DFT results

Formula	Space group	Case	Functional	Remark	Result	lab value
monoclinic TiGeSi	P2/c	-	DFT (LDA)	doubtful: it includes the strain energy of another functional's geometry	formation energy per atom -0.52 eV atom⁻¹	-
orthorhombic Sb2Se3 (diantimony triselenide)	Pnma	freestanding sheet, 4 layers	HSE06@PBE	-	valence band maximum below the vacuum level 5.26 eV	Sb2Se3 (orthorhombic, Pbnm setting, Pnma): ionisation energy = 5.13 eV ((100) face, XPS valence band edge and secondary electron cut-off)
laurionite-type HPbOBr	-	neutral lead-on-bromine antisite defect (Pb_{Br}), 32-atom cell, from the pure elements	PET-OMat-S (machine-learned potential)	-	formation energy 4.14 eV	-
monoclinic SnGeSi5C5	Cm	-	DFT (LDA)	doubtful: it includes the strain energy of another functional's geometry	enthalpy of mixing ΔH_mix from the Cm end members Ge2Si5C5 and Sn2Si5C5 -33.71 meV atom⁻¹	-
Sc2In2GaN5	Cm	C substituting for N (site 4 of 5), 1 in 15	DFT (r2SCAN)	-	calculated widest gap in the density of states around E_F 1.540 eV; calculated HOMO-LUMO gap 0.285 eV	-
fluorite-type In2Au (111)	-	11.3 Å film	DFT (r2SCAN)	-	calculated E_g 0.00 eV	bulk In2Au (Fm-3m): band gap = 0 eV (a metal, no gap)
trigonal GaInNAs (11-20)	P3m1	7.5 Å film	DFT (r2SCAN)	-	electron affinity χ 4.46 eV	-
monoclinic LiBiCl4 (lithium bismuth chloride)	C2/m	-	PBE+D3(BJ)	-	polycrystalline shear modulus in the Voigt-Reuss-Hill approximation 8.94 GPa; VRH Young's modulus 22.76 GPa; Poisson's ratio from the Hill-averaged bulk and shear moduli 0.273	-
rutile SnO2	P42/mnm	(100) surface, 11.9 Å film	DFT (LDA)	-	valence band maximum below the vacuum level 8.13 eV	SnO2 (P42/mnm): ionisation energy = 8.6 eV
delafossite copper indium oxide (11-20)	-	10.1 Å film	DFT (PBE)	-	average nearest-neighbour interatomic distance 1.920 Å; extent of the slab's atomic coordinates along the surface normal 8.413 Å; shortest interatomic distance d_min 1.827 Å	-
monoclinic FeCrSi2 (iron chromium silicide)	P21	-	DFT (PBE)	-	electronic density of states near the Fermi level (within about 0.2 eV) 0.815 states/eV per atom; spin polarization around the Fermi energy -8.96 %; largest local spin magnetic moment μ_spin 0.587 Bohr magnetons	-
trigonal WNbSe3Te	P3m1	neutral tellurium vacancy (V_{Te}), 24-atom cell	rev-vdW-DF2	doubtful	electronic density of states near the Fermi level (within about 0.4 eV) 0.493 states/eV per atom	-
β-gallium sesquioxide (001)	-	22.6 Å film	HSE06@PBE	-	calculated E_g 2.91 eV	bulk Ga2O3 (β, C2/m): optical gap = 4.7 eV (single crystal, (001) face, UV transmission)
tetragonal SnSiO4	P-421m	neutral oxygen vacancy (V_{O}) (3-fold site), 24-atom cell, from the pure elements	SevenNet-l3i5 (machine-learned potential)	-	formation energy 3.79 eV	-
orthorhombic Co4NiPt2Cu5 intermetallic	Pmm2	-	DFT (r2SCAN)	-	electronic density of states near the Fermi level (within about 0.4 eV) 0.750 states/eV per atom; spin polarization around the Fermi energy -56.36 %; largest local spin magnetic moment μ_spin 2.059 Bohr magnetons	-
cubic perovskite potassium zinc trifluoride	-	-	DFT (PBE)	-	ε(0) 10.2	static permittivity = 8.6 (single crystal, infrared reflectivity at room temperature)
rhombohedral Sn3Ge3N8	R-3m	neutral nitrogen self-interstitial (N_{i}), 28-atom cell	DFT (PBE)	doubtful: the moment doesn't fit the electron count, so bands are partly filled on this k-mesh	net μ_spin per cell 0.716 Bohr magnetons; largest local spin magnetic moment μ_spin 0.165 Bohr magnetons	-
IrGe (iridium germanide)	-	slab model of the (001) surface, about 9 Å thick	rSCAN	-	calculated E_g 0.00 eV	-
rhombohedral SrHfP2 (strontium hafnium phosphide)	R-3m	europium at the strontium position (Eu_{Sr}), 1 in 7	DFT (r2SCAN)	-	electronic density of states near the Fermi level (within about 0.4 eV) 0.252 states/eV per atom; spin polarization around the Fermi energy 51.14 %; net μ_spin per cell 6.786 Bohr magnetons; largest local spin magnetic moment μ_spin 6.659 Bohr magnetons	-
BiSbTe3	Cm	sheet, 1 layer	PBE+D3(BJ)	-	average nearest-neighbour interatomic distance 3.036 Å; vertical height h between the lowest and highest atoms 7.549 Å; a 4.289 Å; b-axis length 22.34 Å	-
orthorhombic HfSiO4 (hafnium(IV) silicate)	Pmn21	(100) slab, 8.9 Å film	revPBE	-	calculated min. direct gap 3.244 eV	-
orthorhombic SnGeS2	Pmc21	freestanding sheet, 2 layers	HSE06@PBE	doubtful	electron affinity χ 3.74 eV	-
tetragonal HfZrO4 (hafnium zirconate)	I-4m2	fluorine at the oxygen position (F_{O}) (next to 1 Hf and 2 Zr), 25% F	WC	doubtful: the moment doesn't fit the electron count, so bands are partly filled on this k-mesh	net μ_spin per cell 0.835 Bohr magnetons; largest local spin magnetic moment μ_spin 0.399 Bohr magnetons	-
orthorhombic IrSnO4 (iridium tin oxide)	Cmmm	-	SevenNet-l3i5 (machine-learned potential)	-	lowest zone-center optical phonon frequency (negative if imaginary) 86.82 1/cm	-